{"formula": "sodium trichloromercurate", "sg": "Pnma", "case": "hydrogen at an interstitial site (Hᵢ)", "xc": "the study of a defect in DD-RSH-CAM (on r²SCAN+rVV10's structures)", "defect's acceptor level by DD-RSH-CAM, above the valence-band top [eV]": 3.96, "defect's deepest level by DD-RSH-CAM, from the nearer band edge [eV]": 1.81, "interstitial hydrogen's donor level below the conduction-band bottom, by DD-RSH-CAM [eV]": 1.81}
{"formula": "pyrochlore lutetium stannate", "xc": "HSE06 hybrid DFT", "theoretical least direct gap [eV]": 4.42}
{"formula": "BeSiAs₂", "sg": "P2₁", "xc": "HSE06 hybrid DFT", "theoretical band gap [eV]": 1.39}
{"formula": "MgNi₂O₃", "sg": "Immm", "xc": "HSE06 hybrid DFT", "theoretical least direct gap [eV]": 5.00, "density [g/cm³]": 5.75, "energy above competing phases [meV/atom]": 4}
{"formula": "BiCuS2", "sg": "Pnma", "xc": "GGA-PBEsol", "bulk modulus [GPa]": 62}
{"formula": "Ni₂GaAlSi", "sg": "P3m1", "xc": "r2SCAN meta-GGA", "formation energy [eV per atom]": -0.50}
{"formula": "ZnTeO₄", "sg": "P2/c", "xc": "r2SCAN meta-GGA", "magnetic moment [μB per atom]": 0.00}
{"formula": "CeTh6HfO16", "sg": "F-43m", "xc": "r2SCAN meta-GGA", "bulk modulus [GPa]": 160}
{"formula": "HfNi₁₄Al", "sg": "P4/mmm", "xc": "r2SCAN meta-GGA", "density [g/cm³]": 9.53, "energy above competing phases [meV/atom]": 63, "cohesive energy [eV/atom]": 4.86, "states at Fermi level [per eV per atom]": 1.02}
{"formula": "AcRh₂Si₂", "sg": "I4/mmm", "xc": "r2SCAN meta-GGA", "volume [Å³ per atom]": 18.9}
{"formula": "CaFe₂Ni₃", "sg": "P6/mmm", "xc": "r2SCAN meta-GGA", "largest atomic moment [μB]": 3.00, "magnetisation [T]": 1.03, "size of the spin polarisation at Fermi level [%]": 37, "lead of parallel spins over the best other order [meV per magnetic atom]": 70}
{"formula": "CaMn7O12", "sg": "Im-3", "case": "(310) surface", "xc": "r2SCAN meta-GGA", "surface energy [J/m²]": 1.43}
{"formula": "LiDyO2", "sg": "Pnma", "xc": "r²SCAN+rVV10, without spin-orbit coupling, averaged at 300 K, over all directions", "mean hole mass [mₑ]": 3.87}
{"formula": "Li₂Mg₁₀N₃F₁₃", "sg": "I4/mmm", "xc": "r²SCAN+rVV10", "bulk modulus [GPa]": 105}
{"formula": "Ac₂SbAs", "sg": "R3̄m", "xc": "r²SCAN+rVV10", "magnetic moment [μB per atom]": 0.00}
{"formula": "ZrIr₂Pt", "sg": "P4/mmm", "case": "(111)-oriented surface, sites: 2", "xc": "the study of adsorption in the RPA (on RPBE's orbitals and structures)", "energy of CO on one atom less that at its best other site, in the RPA [eV]": -0.12}
{"formula": "CuSc7Zr8N16", "sg": "P-3m1", "xc": "r2SCAN meta-GGA", "surface energy of the lowest termination of the easiest face at the N-rich limit [J/m²]": 1.34, "work function of the lowest termination of the easiest face at the N-rich limit [eV]": 3.65}
{"formula": "Sr₂Pt₂In", "sg": "C2/c", "case": "(110)-oriented surface", "xc": "r²SCAN+rVV10", "surface energy [J/m²]": 0.99}
{"formula": "LiGeBO₄", "sg": "I4̄", "xc": "r2SCAN meta-GGA", "volume [Å³ per atom]": 10.0, "experimental value": "volume = 9.99 Å³/atom (diffraction)"}
{"formula": "Fe4Co3Pt", "sg": "R-3m", "xc": "r2SCAN meta-GGA", "volume [Å³ per atom]": 12.2}
{"formula": "PtGe₃O₈", "sg": "C2/c", "case": "(310)-oriented surface", "xc": "r2SCAN meta-GGA", "surface energy [J/m²]": 1.52}
{"formula": "rubidium disilicate", "sg": "Ibam", "xc": "r2SCAN meta-GGA", "magnetic moment [μB per atom]": 0.00}
{"formula": "CsCl-type FeCo", "case": "(211)-oriented surface", "xc": "r2SCAN meta-GGA", "surface energy [J/m²]": 2.92}
{"formula": "InAlP₂", "sg": "Pmc2₁", "case": "(010)-oriented surface", "xc": "r²SCAN+rVV10", "surface energy [J/m²]": 0.85}
{"formula": "Lu₂Sc₂O₄(OH)₂Se", "sg": "R3̄m", "xc": "vdW-DF-cx", "formation energy [eV per atom]": -2.79}
{"formula": "Tl4ZrS4", "sg": "P-421c", "case": "carriers: holes", "xc": "HSE06 hybrid DFT", "hole mass in HSE06, in the lightest direction [mₑ]": 1.79, "hole mass in HSE06, in the heaviest direction [mₑ]": 2.35, "assured density-of-states mass of the holes in HSE06 [mₑ]": 2.69, "complexity factor of the holes in HSE06": 1.6, "assured complexity factor of the holes in HSE06": 1.6, "least vertical distance from the holes' band to the next, near its edge, in HSE06 [eV]": 0.00}
{"formula": "GeSi₂C₃", "sg": "Cmc2₁", "xc": "r²SCAN+rVV10", "bulk modulus [GPa]": 218}
{"formula": "Ra₂Ba₂O(O₂)₃", "sg": "C2/m", "case": "(101)-oriented surface", "xc": "band alignment in G0W0 (on r²SCAN's bands)", "remark": "the crystal distorts in a learned potential", "ionisation energy by G0W0 at the most stable face [eV]": 5.67, "electron affinity by G0W0 [eV]": 0.86}
{"formula": "Mn2Rh3Sb", "sg": "P-3m1", "case": "(10-12) surface", "xc": "r2SCAN meta-GGA", "surface energy [J/m²]": 1.63}
{"formula": "ScTaC2", "sg": "R-3m", "case": "(10-14) surface", "xc": "r2SCAN meta-GGA", "remark": "on (10−14), C next to Sc, H to C", "energy of CH4's fragments side by side in r2SCAN [eV]": 1.01}
{"formula": "calcium iridate", "sg": "R3̄", "xc": "r2SCAN meta-GGA", "formation energy [eV per atom]": -1.79}
{"formula": "Hf₂ZrGe₃", "sg": "Pnma", "xc": "r2SCAN meta-GGA", "volume [Å³ per atom]": 18.4}